Computed values

## LuAg₄ (I4/m)
PBEsol results
K0: 107 GPa

## NiMo2Si2 (C2/m)
PBEsol results
mean density of states in a window of roughly ±0.2 eV centred on EF: 0.590 states/eV per atom

## InGa₇Te₃Se₅ (P3m1), (0001) biaxial strain, ε = +3%
HSE06+D3 results
theoretical VBM–CBM gap: 0.64 eV

## HfMn₂As₂ (I4/mmm), cell parameters taken from HfMn₂P₂
PBEsol results
K0: 322 GPa

## BaAgAlGa₂ (Imm2), cell parameters taken from BaAgInGa₂
PBEsol results
mean density of states in a window of roughly ±0.2 eV centred on EF: 0.430 states/eV per atom

## rock-salt CdS (Fm3̄m), (111) biaxial strain, ε = +2.4%
r2SCAN results
theoretical minimum vertical band gap: 1.889 eV
expt.: unstrained CdS (P63mc): band gap 2.4 eV (295 K)

## BaTiAs₂O₈ (P3̄), (0001) biaxial strain, ε = +3%
r2SCAN results
strain energy per atom: 4.804 meV per atom
mean in-plane normal stress in the tension-positive convention: 1.945 GPa

## D022 NbAl3 (I4/mmm), +2% biaxial strain in the (110) plane, other dimensions held
HSE06 results
mean density of states in a window of roughly ±0.2 eV centred on EF: 0.123 states/eV per atom
strain energy per atom: 13.51 meV per atom
mean in-plane normal stress in the tension-positive convention: 6.550 GPa

## Cs₂La₂TeSe₃ (P3m1), (112̄0) biaxial strain, ε = +1%
PBE0 results
theoretical minimum vertical band gap: 3.497 eV

## CsRbK₂Cl₄ (P2/m)
AM05 results
remark: doubtful
directional harmonic mean hole mass ⟨1/mh*⟩⁻¹: 1.950 m₀

## Ir₃Co₄Rh (P4mm)
MACE-MPA-0 (machine-learned potential) results
remark: without LO-TO splitting
highest-frequency Γ mode without LO–TO splitting: 228 cm^-1

## FeIr₂ (C2/m), ↑↑ spin arrangement
PBEsol results
atomic volume: 13.1 Å³/atom

## vacancy-ordered double perovskite Cs₂SnCl₆
r2SCAN results
atomic volume: 31.8 Å³/atom
expt.: volume 30.97 Å³/atom (diffraction)

## MnFe₈Pd₂Ni (Pmm2), +2.4% [001] uniaxial strain, lateral dimensions fixed
MACE-MPA-0 (machine-learned potential) results
strain energy per atom: 3.594 meV per atom
longitudinal stress in uniaxial tension (+) or compression (−): 3.773 GPa

## ReNi₇ (Fm3̄m)
SevenNet-0 (machine-learned potential) results
wavenumber of the lowest-lying optical phonon at the Brillouin zone centre (negative if imaginary): 96.20 cm^-1

## NbNi₃ (P2₁/m)
r2SCAN results
cell length a: 4.501 angstrom
lattice parameter b: 5.078 angstrom
lattice constant c: 8.584 angstrom
theoretical density: 9.271 g cm⁻³
⟨dNN⟩: 2.525 angstrom
cell angle beta (conventional cell): 100.8 °

## IrCo₈ (I4/mmm), external pressure of 12 GPa
PBEsol results
magnetic moment: 1.37 μB/atom

## AlInSe₂ (R3m)
PET-OMAD-S (machine-learned potential) results
K0: 49 GPa

## ramsdellite-type TiO₂
G0W0+BSE results
lowest direct exciton binding energy: 0.541 eV
EX (lowest bright state): 3.694 eV
BSE refractive index at 589 nm: 2.492
expt.: TiO2 (anatase, I41/amd): refractive index 2.5612 (at 589.3 nm); TiO2 (rutile, P42/mnm): exciton binding energy 0.004 eV

## BaHgSn (P6₃/mmc)
HSE06 results
remark: doubtful: it includes the strain energy of another functional's geometry
E_f: -0.67 eV/atom

## Zn₂In₂As₂SeS (Pm), applied [100]–[010] shear of +1.12%
LDA results
theoretical VBM–CBM gap: 0.00 eV

## IrMn (P4/mmm), +1% biaxial strain in the (001) plane
PBEsol results
atomic volume: 12.8 Å³/atom
expt.: unstrained IrMn (P4/mmm): volume 13.53 Å³/atom (diffraction)

## HfTiRuNi (P4mm)
HSE06 results
mean density of states in a window of roughly ±0.2 eV centred on EF: 0.484 states/eV per atom
⟨vF⟩: 5.596 10⁵ m/s

## MgCdBeZnS₄ (I4̄)
PBEsol results
E_f: -0.96 eV/atom

## Ca₂LuSbO₆ (C2/m)
AM05 results
remark: doubtful: it includes the strain energy of another functional's geometry
E_f: -2.73 eV/atom

## FeV₂S₆ (C2/m), uniaxial [010] strain of +1%
r2SCAN+D3(BJ) results
longest V bond length in the first coordination shell: 2.499 angstrom
mean transverse strain ε_trans: -0.320 %

## AlP₂N₃ (P3̄m1)
r2SCAN+D3(BJ) results
theoretical VBM–CBM gap: 0.00 eV

## alpha-Zn₃P₂ (P4₂/nmc)
PBE0@PBE results
theoretical minimum vertical band gap: 1.765 eV
expt.: band gap 1.5 eV (300 K, direct)

## BaLaMnRuO₆ (I4̄)
r2SCAN results
mean density of states in a window of roughly ±0.2 eV centred on EF: 0.183 states/eV per atom
electron spin polarization in an energy window around EF: -59.27 %
largest on-site spin moment: 3.683 μB

## TiSnSe (P4/nmm)
PBEsol+DMFT results
largest persistent d-electron local moment in the paramagnet: 0.198 μB
maximum equal-time d-shell moment: 1.610 μB
quasiparticle mass enhancement factor m*/mb: 1.250

## PbZn3Se3Te (Imm2)
PET-OMAD-S (machine-learned potential) results
atomic volume: 26.0 Å³/atom

## Mg₂Ta₃O₈ (C2/m)
PBEsol results
remark: doubtful: the cell isn't fully relaxed
mean density of states in a window of roughly ±0.4 eV centred on EF: 0.261 states/eV per atom